DFT results

gadolinium hafnium nitride (Gd2HfN3) in C2/m by r2SCAN → volume 14 A^3/atom
Cd2Ge2As3P in C2, Bi on Ge's site by the study of a defect in HSE06 (with r2SCAN+rVV10's lattice and size correction) → EC − ED (HSE06) 0.02 eV, deepest defect level from the nearest band edge (HSE06) 0.02 eV
uranium dodecaboride in Fm-3m, (211)-oriented surface by r2SCAN+rVV10 → surface energy γ 3.5 J m⁻²
barium hafnium titanium oxide (Ba4HfTi3O12) in I4mm, neutral Hf vacancy by r2SCAN → M_tot(with vacancy) − M_tot(pristine) 2 Bohr magnetons
intermetallic Gd2Cu2Tl in P4/mbm by r2SCAN → shear modulus 35 GPa, elastic modulus 91 GPa
barium copper scandium telluride (BaCuScTe3) in Cmcm, (130)-oriented surface by r2SCAN+rVV10 → surface energy γ 0.5 J m⁻²
gadolinium palladium oxide (GdPd2O4) in I41/a by r2SCAN → shear modulus 61 GPa, elastic modulus 163 GPa
CdAlSbTe in Pmn21, (100)-oriented surface, against: Si by HSE06, as a correction to r2SCAN+rVV10 → ionization energy (HSE06) 5.41 eV, EA (HSE06) 3.57 eV
MnPd15Se32 in P-1 by r2SCAN → volume 21 A^3/atom
Ga32Al15SbO72 in P3 by r2SCAN → mass density 5.77 g/cm³, ΔE vs. competing phases 47 meV/atom, energy of cohesion 5.34 eV/atom
boron nitride in Fmm2 by r2SCAN → electronic contribution to the dielectric constant 3.81; vs lab value: BN (cubic): electronic permittivity = 4.5 (polycrystal, 298 K, hot-pressed compact of crystallites, infrared reflectivity oscillator analysis)
PZO in Amm2 by HSE06 → calculated direct gap Eg^dir 4.01 eV, calculated band-gap energy (incl. SOC) 3.43 eV, mass density 7.88 g/cm³, ΔE vs. competing phases 49 meV/atom; vs lab value: PbZrO3 (Pbam): density = 8.3 g/cm³
ordered Ga1.5Al0.5O3 in P-1, Zr replacing Ga by a hydrogen-like model (on r2SCAN's band mass) (remark: a hydrogen-like estimate) → deepest defect level from the nearest band edge (HSE06) 0.04 eV, zirconium donor binding energy below the conduction band edge with the HSE06 hybrid functional 0.04 eV
scandium titanium nitride (Sc3Ti2N4) in C2/m by r2SCAN → mass density 4.45 g/cm³, ΔE vs. competing phases 40 meV/atom, energy of cohesion 6.40 eV/atom, density of states at the Fermi energy 0.33 per eV per atom
Pb4SnSe5 in R-3m by r2SCAN+rVV10 → calculated direct gap Eg^dir 0.31 eV
Gd2Ni2Zn in P4/mbm by r2SCAN → maximum local magnetic moment 7.07 Bohr magnetons, saturation magnetisation μ_0M_s 0.00 T, spin polarization ratio at the Fermi energy (absolute value) 0.00 %, FM stabilisation energy against the most favourable competing order -12 meV per magnetic atom
Na3SnO3(NH2) in P-1 by HSE06 → calculated bandgap energy 4.0 eV
monoclinic molybdenum dioxide, no spin by r2SCAN0 → volume 11 A^3/atom; vs lab value: MoO2 (P21/c): volume = 10.83 Å³/atom (diffraction)
double perovskite barium gadolinium tantalate in I4/m, (110)-oriented surface by r2SCAN → surface energy γ 1.1 J m⁻²
tantalum selenide (TaSe) in R-3m by r2SCAN+D4 → magnetic moment per atom 0.0 μB/atom
ScNiZn in Cmcm, (001) surface, no spin by r2SCAN+rVV10 → work function φ 4.0 eV
V4GaC3 in P63/mmc, interstitial S by r2SCAN → binding energy (BE) of one additional S atom -2.67 eV, change in cell volume induced by one extra sulfur atom 16.7 Å3, S-induced change in net cell magnetic moment (one atom added) 0.00 Bohr magnetons
titanium chromium germanide (Ti3Cr2Ge3) in P63/mcm by r2SCAN+rVV10 → degree of elongation of the equilibrium particle shape 1, flatness of the Wulff construction 1.06, Wulff area ratio A_{hkl}/A_total for the dominant form 43 %, area-weighted mean surface energy from the Wulff construction 1.855 J m⁻², formation energy of a 5 nm nanoparticle -0.276 eV/atom, Wulff crystal sphericity 0.94
La15InSi24O72 in P1 by HSE06 → calculated bandgap energy 5.9 eV
Ti6CN2 in C2/m by r2SCAN → shear modulus 88 GPa, elastic modulus 226 GPa
intermetallic Zn5Al7 in Pmm2, (032)-oriented surface by r2SCAN → surface energy γ 0.8 J m⁻²
magnesium aluminum oxide (MgAl10O16) in Cm, (11-1)-oriented surface by r2SCAN → surface energy γ 1.3 J m⁻²
samarium iridium boride (SmIr3B2) in P6/mmm, (11-22)-oriented surface by r2SCAN → work function φ 4.0 eV
Pr2Ni5B4 in C2/m, (001) surface by the study of adsorption in HSE06 (starting from r2SCAN's structures) → HSE06 adsorption energy of Cl -2.67 eV
ZnPbAsP in I212121 by r2SCAN → volume 25 A^3/atom
M-YTaO4 in C2/c by r2SCAN (remark: without LO-TO splitting) → highest-frequency Γ mode without LO–TO splitting 815 cm⁻¹; vs lab value: highest zone-centre phonon = 825 cm⁻¹ (powder, Raman at room temperature)
TaPtTe5 in Pmma by r2SCAN+D4 → E_form -0.4 eV/atom